First-principles data

With DFT-PBEsol, we obtain for BaGa2H in P3m1, No. 156 a volume of 20.4 Å³/atom.
Calculations on Cr5Si3 in I4/mcm with DFT (r2SCAN) yield a volume of 12.2 Å³/atom. In the lab, Cr5Si3 (I4/mcm) shows a volume of 12.18 Å³/atom (diffraction).
With DFT-PBEsol, we obtain for RhPdAl2 in Fm-3m, No. 225 a volume of 13.6 Å³/atom.
With DFT (r2SCAN), we obtain for Ti4TaN5 in P63/mmc, No. 194 a volume of 9.7 Å³/atom.
Calculations on NaPd4Sn4 in I4/m, No. 87 with DFT (r2SCAN) yield a volume of 23.1 Å³/atom.
Calculations on TlPuO4 in P21/c with DFT (r2SCAN) yield a volume of 16.7 Å³/atom.
With HSE06+D3, we obtain for hafnium monosilicide in F-43m, No. 216 a volume of 26.9 Å³/atom. When HfSi (Pnma) is measured, the volume is 16.97 Å³/atom (diffraction).
Calculations on mercury(II) sulfide in Pnma, No. 62 with r2SCAN+rVV10 yield a volume of 24.4 Å³/atom. In experiments on HgS (F-43m), the volume is 25.05 Å³/atom (diffraction).
Calculations on KNa8V3O3S9 in P21, No. 4 with hybrid DFT (HSE06) yield a volume of 22.1 Å³/atom.
Calculations on HgCd3As2Br2 in P2/m, No. 10 with r2SCAN+rVV10 yield a volume of 28.5 Å³/atom.
With DFT (r2SCAN), we obtain for Cs2SnP2 in Ibam, No. 72 a volume of 37.8 Å³/atom.
Calculations on CsGaTe2 in P41212, No. 92 with r2SCAN+rVV10 yield a volume of 39.0 Å³/atom. Experiment gives CsGaTe2 (C2/c) a volume of 38.40 Å³/atom (diffraction).
Calculations on Co2Fe4TeSe5 in Pm, No. 6 with DFT (r2SCAN) yield a volume of 22.7 Å³/atom.
With DFT (r2SCAN), we obtain for LiCa2Pd6 in Fm-3m, No. 225 a volume of 17.0 Å³/atom.
Calculations on Fe7O12 in R3, No. 146 with DFT (r2SCAN) yield a volume of 10.2 Å³/atom.
With DFT (r2SCAN), we obtain for Al2SiO5 in Pmmn a volume of 9.2 Å³/atom. Experiment gives Al2SiO5 (P-1) a volume of 9.14 Å³/atom (diffraction).
Calculations on NaLiYScSeS3 in R3m with DFT (r2SCAN) yield a volume of 21.0 Å³/atom.
Calculations on BaSr3W4O4N8 in P1 with r2SCANh yield a volume of 13.4 Å³/atom.
Calculations on Be2Si6H11 in P-1, No. 2 with DFT (r2SCAN) yield a volume of 16.5 Å³/atom.
With DFT (r2SCAN), we obtain for LiZnTiVN4 in Pc, No. 7 a volume of 10.3 Å³/atom.
Calculations on Ba2TiTa2WO12 in P3, No. 143 with r2SCANh yield a volume of 15.2 Å³/atom.
Calculations on Ca2TaNbN4 in P2/m, No. 10 with DFT (r2SCAN) yield a volume of 12.1 Å³/atom.
Calculations on MnCrN2 in P4/mmm, No. 123 with DFT (r2SCAN) yield a volume of 9.1 Å³/atom.
With DFT (r2SCAN), we obtain for NaBa3Ca3 in I4mm, No. 107 a volume of 52.7 Å³/atom.